Simulation summary

HSEsol run on CuAu-ordered InGaSb2 finished: static dielectric constant = 15.9
r²SCANh run on PbSb2O6-type SrSb2O6 (P-31m) finished: volume = 14.4 Å³/atom [experiment: volume = 14.35 Å³/atom (294 K, diffraction)]
r2SCAN meta-GGA run on Na2Te4O9 (P-1) finished: lattice thermal conductivity in its best direction at 300 K by the Boltzmann equation in r2SCAN = 1.88 W/(m K)
Boltzmann equation in r²SCAN+rVV10, with P's mass set to 75 run on BaSn2P2 (R-3m), temperature: 300, mass of: P, mass: 75.0 (remark: without scattering by electrons) finished: mean lattice thermal conductivity at 300 K by the Boltzmann equation in r2SCAN, with one element's mass changed = 3.86 W/(m K), lattice thermal conductivity in its best direction at 300 K by the Boltzmann equation in r2SCAN, with one element's mass changed = 4.34 W/(m K), lattice thermal conductivity in its worst direction at 300 K by the Boltzmann equation in r2SCAN, with one element's mass changed = 2.88 W/(m K), ratio of the best direction's lattice thermal conductivity to the worst's at 300 K by the Boltzmann equation in r2SCAN, with one element's mass changed = 1.51, mean lattice thermal conductivity with one isotope of each element at 300 K by the Boltzmann equation in r2SCAN, with one element's mass changed = 3.90 W/(m K), lattice thermal conductivity along a at 300 K by the Boltzmann equation in r2SCAN, with one element's mass changed = 4.34 W/(m K)
r2SCAN meta-GGA run on Gd2Ti2O7(331) (Fd-3m) finished: surface energy = 1.17 J/m2
r2SCAN meta-GGA run on Sc2Mn3Al (C2) finished: volume = 17.6 Å³/atom
r2SCAN meta-GGA run on Cr5Si (Cmmm) finished: largest atomic moment = 2.26 μB, magnetisation = 0.00 T, size of the spin polarisation at Fermi level = 0.00 %, lead of parallel spins over the best other order = -115 meV per magnetic atom
the Bethe-Salpeter equation (on r²SCAN's bands) run on Na2TeO4 (P21/c) finished: binding energy of the lowest singlet exciton by the Bethe-Salpeter equation = 1.215 eV, height of the lowest singlet exciton above the lowest triplet = 239.2 meV, best-polarised oscillator strength of the first bright exciton = 2.2 per nm³, total oscillator strength of the first bright exciton = 0.73 per nm³, separation of the lowest singlet from the first that isn't dark = 98 meV, height of the first bright exciton above the lowest singlet = 800 meV
r2SCAN meta-GGA run on trirutile Fe2TeO6 finished: formation energy = -1.43 eV/atom
vdW-DF-cx run on As3Se2 (R-3m) finished: magnetic moment = 0.00 μB/atom
r2SCAN meta-GGA run on CaPtAl(101) (Pnma) finished: work function = 2.83 eV
AMSET without the carriers' screening of phonons (r²SCAN's bands fitted to HSE06's, with spin-orbit coupling) run on Mg3CdO4 (Pmn21) finished: mobility of electrons at 900 K by AMSET = 13 cm²/(V s), peak power factor with electrons at 900 K by AMSET = 2.6 μW/(cm K²), Seebeck coefficient with 10¹⁹ electrons per cm³ at 900 K by AMSET = -292 μV/K, peak figure of merit with electrons at 900 K for an assumed lattice = 0.19, mobility of electrons at 900 K by AMSET along the second-best axis = 13 cm²/(V s), rate at which polar phonons scatter electrons in the pure crystal at 900 K = 313.1 per ps
DFT (PBEsol) run on Hf2TaMn3(10-10) (P-3m1), spin-unpolarized finished: work function = 3.70 eV
r2SCAN meta-GGA run on Bi3B5O12 (Pnma) finished: density-of-states mass of the electrons = 2.51 mₑ, density-of-states mass of the holes = 3.95 mₑ, electrons' least distance to the next band, among the states near their edge = 0.00 eV, electron mass in the lightest direction = 0.65 mₑ, distance from the electrons' edge to the other spin's = 0.00 eV, electrons' distance to the next band at their edge = 0.00 eV
r²SCAN+rVV10 run on Ag2SnTe2Se(201) (Cmc21) (remark: perhaps lowered by a distortion) finished: surface energy = 0.37 J/m2
r2SCAN meta-GGA run on V7Pt (Im-3m) finished: formation energy = -0.25 eV/atom
HSE06 hybrid DFT run on DyInO3 (Pnma) (remark: 4f levels left out) finished: theoretical least direct gap = 4.25 eV, theoretical band gap with spin-orbit coupling = 4.24 eV
r2SCAN meta-GGA run on LiBa5Nb4O15 (R-3m) finished: shear modulus = 71 GPa, Young's modulus = 181 GPa
r²SCAN+rVV10 run on CsRh2As2 (I4/mmm) finished: magnetic moment = 0.00 μB/atom
the Bethe-Salpeter equation (on r²SCAN's bands) run on Ca2Si5N8 (Cc) finished: binding energy of the lowest singlet exciton by the Bethe-Salpeter equation = 0.462 eV, height of the lowest singlet exciton above the lowest triplet = 74.1 meV, separation of the lowest singlet from the first that isn't dark = 0.000 meV, height of the first bright exciton above the lowest singlet = 392 meV
r2SCAN meta-GGA run on calcium-ferrite-type CaGa2O4 finished: theoretical least direct gap = 4.07 eV
r²SCAN+D4 run on dimorphite (As4S3) finished: bulk modulus = 10 GPa [experiment: bulk modulus = 17 GPa (dimorphite, isothermal, static compression)]
r2SCAN meta-GGA run on Ga5Ge (Cmmm) finished: formation energy = 0.20 eV/atom
r2SCAN meta-GGA run on Mg2IrAl (F-43m) finished: volume = 15.6 Å³/atom